DD-r²SCANH with spin-orbit coupling run on Cu2CdGeS4 (I-42m) finished: theoretical energy band gap = 1.56 eV [measured: Cu2CdGeS4 (orthorhombic wurtzite-like, Pmn21): band gap 2.05 eV (quoted from earlier experiment)]
HSE06 run on silver beryllium tin telluride (Ag2BeSnTe4) (I-4) finished: theoretical energy band gap = 1.08 eV